Calculated properties

Compound & Space group & Theory & Remark & Highest Γ-point phonon frequency [1/cm] & measured \\
\hline
Mg1 Ni2 O3 & Cmmm & PET-OMat-S (machine-learned potential) & without LO-TO splitting & 709 & - \\
Cu1 Pt1 Sr1 Zn1 & R3m & DFT-HSE06 & without LO-TO splitting & 210 & - \\
C2 In1 Pb1 Sc4 & P-6m2 & PET-OMAD-S (machine-learned potential) & without LO-TO splitting & 515 & - \\
MoRu2Zn & Fm-3m & DFT-PBEsol & without LO-TO splitting & 234 & - \\
Al8 Gd2 Ge4 Hg1 Pt1 & C2/m & SevenNet-l3i5 (machine-learned potential) & without LO-TO splitting & 314 & - \\
Fe1 Pd5 & P4/mmm & SevenNet-l3i5 (machine-learned potential) & without LO-TO splitting & 444 & - \\
Cd1 Pb2 Te3 & I4/mmm & DFT-HSE06 & without LO-TO splitting & 122 & - \\
Se2 Te4 Ti3 & P-3m1 & HSE06+D3(BJ) & without LO-TO splitting & 331 & - \\
Br1 Cu3 I2 & Imm2 & GFN1-xTB (tight binding) & without LO-TO splitting & 187 & - \\
C4 Hf1 Si1 Ta2 & P3m1 & DFT-HSE06 & without LO-TO splitting & 725 & - \\
Fe1 Ni4 Pt2 & C2/m & PET-OMat-S (machine-learned potential) & without LO-TO splitting & 259 & - \\
In3 S4 & Cmmm & DFT-PBEsol & without LO-TO splitting & 282 & - \\
Ti5Ta4Ir & P4/mmm & MACE-MPA-0 (machine-learned potential) & without LO-TO splitting & 271 & - \\
Ca2 Cu2 In3 & C2/m & PET-OMat-S (machine-learned potential) & without LO-TO splitting & 171 & - \\
Hf1 Pd8 Pt4 Zr3 & I4/mmm & PET-OMat-S (machine-learned potential) & without LO-TO splitting & 196 & - \\
Cl4 Cs2 O2 U1 & C2/m & DFT-PBEsol & without LO-TO splitting & 885 & highest zone-centre phonon 922 cm⁻¹ (infrared spectroscopy) \\